Simulation summary

HSE06 hybrid DFT predicts that rhombohedral AgBr<sub>3</sub> [R-3m, No. 166] has a computed band gap of 1.1 eV.

HSE06 hybrid DFT predicts that Ca6Si2O [Fm-3m] has a computed band gap of 0.7 eV.

r2SCAN meta-GGA predicts that monoclinic Cr<sub>2</sub>AlAg<sub>2</sub>S<sub>6</sub> [C2/m, No. 12] has a computed band gap of 0.0 eV.

HSE06 hybrid DFT predicts that orthorhombic AgBa<sub>2</sub>Se<sub>3</sub> [Cmcm, No. 63] has a computed band gap of 0.0 eV.

HSE06 hybrid DFT gives γ-SeO<sub>2</sub> a computed band gap of 5.1 eV.

r2SCAN meta-GGA gives rhombohedral Rh<sub>2</sub>Ni<sub>3</sub> [R-3m, No. 166] a computed band gap of 0.0 eV.

r2SCAN meta-GGA gives Sr2AgF6 [P-1] a computed band gap of 1.2 eV.

HSE06 hybrid DFT predicts that K2Mn2O3 [P21/c] has a computed band gap of 2.5 eV.

HSE06 hybrid DFT predicts that RbNaCeO3 [P21/m] has a computed band gap of 4.2 eV.

HSE06 hybrid DFT gives triclinic C<sub>12</sub>H<sub>9</sub>ClN<sub>2</sub>O<sub>4</sub> [P-1, No. 2] a computed band gap of 3.5 eV.

HSE06 hybrid DFT gives monoclinic VZnTeO<sub>6</sub> [C2/c, No. 15] a computed band gap of 2.8 eV.

HSE06 hybrid DFT gives monoclinic V<sub>2</sub>PaBa<sub>3</sub>O<sub>9</sub> [Cm, No. 8] a computed band gap of 2.0 eV.

HSE06 hybrid DFT predicts that monoclinic GaSr<sub>2</sub>SiP [P2<sub>1</sub>/m, No. 11] has a computed band gap of 0.4 eV.

HSE06 hybrid DFT gives monoclinic AcCa<sub>2</sub>SbO<sub>6</sub> [Pc, No. 7] a computed band gap of 5.5 eV.

HSE06 hybrid DFT predicts that cubic NpBiTl<sub>2</sub>O<sub>6</sub> [Fm-3m, No. 225] has a computed band gap of 1.9 eV.

HSE06 hybrid DFT gives tetragonal Ta<sub>2</sub>PbTl<sub>2</sub>O<sub>7</sub> [I4/mmm, No. 139] a computed band gap of 3.0 eV.

HSE06 hybrid DFT predicts that Mn2FeNbO6 [R3] has a computed band gap of 2.8 eV.

HSE06 hybrid DFT gives monoclinic ThCaRb<sub>2</sub>Se<sub>4</sub> [P2/m, No. 10] a computed band gap of 2.8 eV.

HSE06 hybrid DFT gives trigonal Cr<sub>2</sub>K<sub>2</sub>HAsO<sub>10</sub> [P3<sub>2</sub>21, No. 154] a computed band gap of 4.4 eV.

r2SCAN meta-GGA predicts that monoclinic Sn<sub>2</sub>Cd<sub>2</sub>RbCs<sub>3</sub> [Pm, No. 6] has a computed band gap of 0.5 eV.

r2SCAN meta-GGA gives hexagonal MoNa<sub>6</sub>N<sub>4</sub> [P6<sub>3</sub>mc, No. 186] a computed band gap of 2.1 eV.

r²SCAN+rVV10 gives monoclinic TcICl<sub>3</sub> [Cc, No. 9] a computed band gap of 1.2 eV.

HSE06 hybrid DFT predicts that rhombohedral In<sub>5</sub>MnBr<sub>8</sub> [R3m, No. 160] has a computed band gap of 0.6 eV.

r²SCAN+U gives Mg14NiCoO16 [P4/mmm] a computed band gap of 3.5 eV.

r2SCAN meta-GGA gives afwillite (Ca<sub>3</sub>Si<sub>2</sub>O<sub>6</sub>(OH)<sub>2</sub>·2H<sub>2</sub>O) a computed band gap of 5.5 eV.

r²SCAN+rVV10 gives monoclinic Cd<sub>5</sub>AgCl<sub>12</sub> [C2/m, No. 12] a computed band gap of 0.7 eV.

HSE06 hybrid DFT gives RhIrPd [Pmmn] a computed band gap of 0.0 eV.

HSE06 hybrid DFT predicts that triclinic H<sub>3</sub>OAsF<sub>6</sub> [P-1, No. 2] has a computed band gap of 8.0 eV.

Experiment gives GaAgS2 (Pna21) a band gap of 2.7 eV (nanostructure, 295 K, optical absorption). HSE06 hybrid DFT predicts that orthorhombic GaAgS<sub>2</sub> [Pna2<sub>1</sub>, No. 33] has a computed band gap of 2.4 eV.

HSE06 hybrid DFT gives triclinic Pd<sub>2</sub>ZnKF<sub>8</sub> [P-1, No. 2] a computed band gap of 0.6 eV.

HSE06 hybrid DFT predicts that Ca6PN2I3 [C2/m] has a computed band gap of 3.0 eV.

r2SCAN meta-GGA gives Cs2MgU3O12 [R-3m] a computed band gap of 0.0 eV.